compound  symmetry  case  theory  remark  result  experiment
Li2In2SiSe6  Cc  -  r2SCAN  -  theoretical min. direct gap 2.00 eV  band gap 2.54 eV (powder)
orthorhombic RuGa₂  Fddd  -  revTPSS  -  average volume per atom 14 Å3/atom  -
chalcopyrite CuInSe₂  I4̄2d  -  r2SCAN+D4  -  theoretical E_gap 0.1 eV  band gap 1.04 eV (chalcopyrite, single crystal, 300 K, spectroscopic ellipsometry)
filled skutterudite CeFe4P12  Im-3  -  B3LYP  -  bulk modulus K 144 GPa  bulk modulus 162 GPa (filled skutterudite, high-pressure X-ray diffraction)
cubic PrRu₄P₁₂  Im3̄  -  r2SCAN  -  isotropic shear modulus 111 GPa; polycrystalline elastic modulus E 275 GPa; orientation-averaged Poisson's ratio 0.238; elastic constant C11 319 GPa; elastic constant C12 102 GPa; elastic constant C13 102 GPa  -
tetragonal Na3SbS4  P-421c  -  r2SCAN0  the highest of several in any direction  longitudinal optical phonon frequency at the Γ point 423 cm-1  -
grossular (Ca₃Al₂Si₃O₁₂)  -  -  PBE+D3  -  bulk modulus K 160 GPa  bulk modulus 168 GPa (grossular, powder, static compression XRD)
spinel MnFe2O4  Fd-3m  -  vdW-DF-cx  -  isotropic shear modulus 47.8 GPa; polycrystalline elastic modulus E 131 GPa; orientation-averaged Poisson's ratio 0.365; elastic constant C11 203 GPa; elastic constant C12 140 GPa; elastic constant C13 140 GPa  -
monoclinic Tl₂BiP₂S₇  C2/c  -  PBE0  -  theoretical E_gap 3.6 eV  -
orthorhombic La₄FeSb₂S₁₀  Pbcm  -  r2SCANh  -  average volume per atom 23 Å3/atom  volume 22.43 Å³/atom (293 K, diffraction)
Heusler Co2TiSn  Fm-3m  -  HSE06+D3  -  unit cell dimension a 5.986 Å  a = 6.07 Å (L2_1)
hexagonal V₂GeC  P6₃/mmc  -  optB88-vdW  -  formation energy from the elements -0.5 eV per atom  -
SrMg3SiN4  I41/a  -  r2SCAN0  -  formation energy from the elements -1.2 eV per atom  -
β-K2SO4-type Tl₂SeO₄  -  -  r2SCAN+rVV10  -  unit cell dimension a 7.884 Å; lattice parameter b 5.899 Å; c lattice constant 10.892 Å  a = 7.939, b = 6.084, c = 10.965 Å (diffraction, on the paper's own axes)
zircon LuVO₄  -  -  rev-vdW-DF2  -  theoretical E_gap 2.9 eV  band gap 3.79 eV (normal-incidence reflectance maximum)
rhombohedral LaAlO3  R-3c  -  optB86b-vdW  -  unit cell dimension a 5.378 Å; c lattice constant 13.117 Å  a = 3.791 Å (rhombohedral perovskite, pseudocubic cell)
RhAs3  Im-3  -  r2SCAN+rVV10  -  unit cell dimension a 8.473 Å  a = 8.443 Å
hexagonal Laves phase TaFe₂  -  -  PBE  -  magnetic moment 0.3 μ_B/atom  -
cubic BaTiO₃  -  -  PBE+D3  -  formation energy from the elements -3.2 eV per atom  BaTiO3 (P4mm): formation enthalpy -1659.8 kJ/mol (298 K)
vacancy-ordered double perovskite Rb2TeBr6  Fm-3m  -  PBE  -  average volume per atom 38 Å3/atom  -
tetragonal RhGa₃  P4₂/mnm  -  BEEF-vdW  -  average volume per atom 18 Å3/atom  RhGa3 (Cmc21): volume 15.56 Å³/atom (diffraction)
Lu2O3  Ia-3  -  PBE  -  isotropic shear modulus 69.4 GPa; polycrystalline elastic modulus E 180 GPa; orientation-averaged Poisson's ratio 0.297; elastic constant C11 228 GPa; elastic constant C12 108 GPa; elastic constant C13 108 GPa  shear modulus 69.31 GPa (Mn2O3 type, polycrystal, 293 K, 96% dense, resonance), Young's modulus 178 GPa (ceramic), Poisson's ratio 0.287 (293 K)
orthorhombic EuBiW₂O₉  Pnma  -  r2SCAN+D4  -  unit cell dimension a 32.270 Å; lattice parameter b 5.647 Å; c lattice constant 3.983 Å  a = 32.295, b = 5.652, c = 3.985 Å (293 K, diffraction, on the paper's own axes)
full-Heusler Ru₂HfSn  -  -  PET-OMATPES (a learned potential that was trained on r2SCAN), at its own relaxed structure and not DFT's  -  average volume per atom 16 Å3/atom  -
full-Heusler Ru₂TiGe  -  -  r2SCAN+rVV10  -  unit cell dimension a 6.024 Å  a = 6.034 Å (polycrystal, 300 K, powder X-ray diffraction)
cubic YAg  Pm3̄m  -  BEEF-vdW  -  formation energy from the elements -0.3 eV per atom  formation enthalpy -53.6 kJ/mol
BaMn2As2  I4/mmm  -  HSE06+D3  -  average volume per atom 23 Å3/atom  -
orthorhombic La₃CuO₂S₃  Pnma  geometry: r2SCAN  DD-r2SCANH with spin-orbit coupling  -  theoretical E_gap 2.1 eV  -
chalcopyrite CdSiAs₂  -  -  optB88-vdW  -  average volume per atom 25 Å3/atom  -
monoclinic Tl₂SnS₃  C2/m  at the r2SCAN+rVV10 geometry  HSE06 with spin-orbit coupling  -  theoretical E_gap 1.2 eV  band gap 1.44 eV (monoclinic)
tetragonal CaWO₄  I4₁/a  -  LAK  -  elastic constant C33 140 GPa; elastic constant C44 37.4 GPa; elastic constant C66 47.3 GPa  C33 128 GPa (single crystal, 293 K), C44 34 GPa (single crystal, 293 K), C66 40.7 GPa (scheelite, single crystal, 298 K)
rhombohedral LiCa₃OsO₆  R3̄c  -  revPBE+D3  -  formation energy from the elements -2.3 eV per atom  -